Ba₃Ti₂Te₆ (I4/mmm, No. 139) | DFT (LDA) | net magnetization: 0.1 μ_B/atom
Zn₅S₄Te (R3m, No. 160), external pressure of 4.5 GPa | WC | calculated lowest direct band-gap energy E_dir: 0.340 eV
Sn₃Ge₅ (Pmm2, No. 25) | OFR2 | E_form: 0.1 eV/atom
HfMo3N4 (Pm-3m) | PET-OMat-S (machine-learned potential) | Voigt–Reuss–Hill shear modulus: 111.1 GPa | Young's modulus E in the Hill approximation: 299.2 GPa | single-crystal elastic constant C11: 601.5 GPa | single-crystal elastic constant C12: 186.2 GPa | single-crystal elastic constant C44: 71.11 GPa | Poisson's ratio νH in the Hill approximation: 0.346
MgRuGa (Pmmm, No. 47) | PET-OMat-S (machine-learned potential) | E_form: -0.2 eV/atom
ZrPd₂ (I4/mmm, No. 139), keeping the TiPd₂ lattice | DFT-r2SCAN (remark: without LO-TO splitting) | highest-frequency Γ mode without LO–TO splitting: 213 1/cm
InPO4 (I-4) | DFT-PBEsol | Voigt–Reuss–Hill shear modulus: 8.71 GPa | Young's modulus E in the Hill approximation: 22.38 GPa | relative energy vs. the I41/amd polymorph: 53.06 meV/atom | Poisson's ratio νH in the Hill approximation: 0.284 | vL (polycrystal): 2.945 km s⁻¹
TiPtS3Te (P3m1) | PBEsol+DMFT | maximum long-time d-shell magnetic moment in the paramagnetic phase: 0.116 μ_B | largest instantaneous d-shell moment m_inst: 1.510 μ_B | mass enhancement m*/m: 1.148
KInO₂ (P6₃/mmc, No. 194), +1% isotropic strain within the (11-20) plane | N12 | average volume per atom: 15 Å^3/atom
MgAs₂O₆ (P-31m, No. 162), -2.4% [11-20] uniaxial strain, lateral dimensions fixed | DFT-HSE06 (remark: without LO-TO splitting) | highest-frequency Γ mode without LO–TO splitting: 791 1/cm
Li₂Ta₂SeS₃ (P3m1, No. 156) | DFT-r2SCAN | static dielectric constant κ: 14
Zr₅Li (P4/mmm, No. 123) | MACE-MPA-0 (machine-learned potential) (remark: without LO-TO splitting) | highest-frequency Γ mode without LO–TO splitting: 292 1/cm
K₂CdZrO₄ (I-4, No. 82) | MACE-MPA-0 (machine-learned potential) (remark: doubtful: it relaxed to a cell whose proportions differ from the given one's by over 8%; without LO-TO splitting) | highest-frequency Γ mode without LO–TO splitting: 689 1/cm
BaCu₂O₂ (I4₁/amd, No. 141), shear strain of +1.5% between the [100] and [001] directions | DFT-PBEsol (remark: without LO-TO splitting) | highest-frequency Γ mode without LO–TO splitting: 610 1/cm
Cd2BeSeTe2 (P3m1) | PET-OMAD-S (machine-learned potential) | single-crystal elastic constant C11: 61.89 GPa | single-crystal elastic constant C12: 36.15 GPa | single-crystal elastic constant C13: 34.86 GPa | single-crystal elastic constant C33: 93.88 GPa | single-crystal elastic constant C44: -15.05 GPa
Hf₂N₂S (P-3m1, No. 164), +2.25% [0001] uniaxial strain, lateral dimensions fixed | DFT-r2SCAN | mean NN distance: 2.255 Å | minimum first-shell distance around S: 2.838 Å | longest S–neighbour distance in the first coordination sphere: 3.166 Å
Hf₂CTe (R-3m, No. 166) | r²SCAN-L | calculated band-gap energy: 0.0 eV
In₃Al₄P₃As₄ (R3m, No. 160) | PET-OMAD-S (machine-learned potential) | single-crystal elastic constant C44: 27.52 GPa | Poisson's ratio νH in the Hill approximation: 0.294 | empirical Vickers hardness estimate: 4.787 GPa | vL (polycrystal): 5.088 km s⁻¹ | transverse wave speed cT in a polycrystalline solid: 2.750 km s⁻¹ | Debye temperature from elastic constants: 317.2 K
CuNi₄Al₅ (P4/mmm, No. 123) | DFT-r2SCAN | ρ_calc: 6.017 g/cm^3 | mean NN distance: 2.480 Å | lattice parameter a: 2.889 Å | cell parameter along the c axis: 14.32 Å | avg. NN distance at the Cu site (8 neighbors): 2.559 Å
LuBiO3 (R3c) | DFT-r2SCAN | lattice parameter a: 5.955 Å | cell parameter along the c axis: 14.90 Å | ρ_calc: 9.407 g/cm^3 | mean NN distance: 2.180 Å | Bi–neighbour distance averaged over the 6 closest atoms: 2.424 Å
Zr4C3O (Pm-3m) | HISS+SOC (remark: doubtful: the cell and its end members may not have kept one structure) | ZrC–ZrO mixing energy (Fm-3m endmembers as reference): -154.2 meV/atom
NiWO4 (P2/c), +1.5% biaxial strain in the (010) plane, other dimensions held | r²SCAN+rVV10 (remark: not the ground state) | maximum site-projected spin moment: 1.686 μ_B | strain-induced change in total energy: 6.084 meV/atom | average in-plane stress (tensile positive): 5.959 GPa; vs measured: unstrained NiWO4 (P2/c): ordered moment 2.25 μB (single crystal, for Ni, single-crystal neutron diffraction)
Cs₂SrCdCl₆ (Fm-3m, No. 225) | mBEEF | conduction-band effective mass: 0.50 m_0
CoMn3B2 (Fmm2), on the lattice of PdMn3B2 | DFT-PBEsol (remark: doubtful: two programs disagree under PBEsol) | net magnetization: 0.6 μ_B/atom